DFT results

eta′-Sn5Cu6
functional: vdW-DF-cx
effective isotropic shear modulus μ: 41.2 GPa
Young's modulus of a randomly oriented polycrystal: 108 GPa
ν (polycrystalline): 0.305
stiffness matrix element C11: 153 GPa
stiffness matrix element C12: 62.9 GPa
stiffness matrix element C13: 59.3 GPa
lab value: shear modulus 32.68 GPa (293 K, from Young's modulus and Poisson's ratio measured in compression), Young's modulus 112.3 GPa (η, monoclinic), Poisson's ratio 0.31 (ultrasonic pulse-echo)

perovskite potassium cobalt trifluoride
functional: r2SCAN+U
effective isotropic shear modulus μ: 39.5 GPa
Young's modulus of a randomly oriented polycrystal: 102 GPa
ν (polycrystalline): 0.293
stiffness matrix element C11: 150 GPa
stiffness matrix element C12: 48.3 GPa
stiffness matrix element C13: 48.3 GPa
lab value: shear modulus 36.92 GPa (perovskite, 298 K, Hill average of measured single-crystal constants, ultrasonic pulse), Poisson's ratio 0.294 (perovskite, 298 K, Hill average of measured single-crystal constants, ultrasonic pulse)